r2SCAN+U run on beta-Fe2O3 finished: ρ_calc = 5.07 g/cm³, E_hull (compound itself excluded from the hull) = 39 meV/atom [experiment: Fe2O3 (R-3c): density 5.3 g/cm³ (native mineral)]
HSE run on GeS [Ama2] finished: calculated E_g^dir = 1.83 eV, bandgap calculated with spin–orbit coupling (SOC) = 0.82 eV [experiment: GeS (Pnma): smallest direct gap 1.7 eV (single crystal, 20 K, photoreflectance); GeS (orthorhombic layered, Pnma): band gap 1.69 eV (80 K, optical absorption)]